We ran PET-OMat-S (machine-learned potential) on In5HfN6 [C2/m] (remark: without LO-TO splitting) and found that its highest-frequency Γ mode without LO–TO splitting is 503 cm-1.
When In2O3 [Pbca] is calculated with GGA-PBEsol (remark: without LO-TO splitting), the highest-frequency Γ mode without LO–TO splitting is 595 cm-1. In experiments on In2O3 (cubic bixbyite, Ia-3), the highest zone-centre phonon is 628 cm⁻¹ (powder, 300 K, Raman scattering).
When Fe2Pd3Ni3 [Pmmm] is calculated with r²SCAN+rVV10 (remark: without LO-TO splitting), the highest-frequency Γ mode without LO–TO splitting is 260 cm-1.
When MnPt2Al [Cmmm] is calculated with r²SCAN (remark: not the ground state; without LO-TO splitting), the highest-frequency Γ mode without LO–TO splitting is 283 cm-1.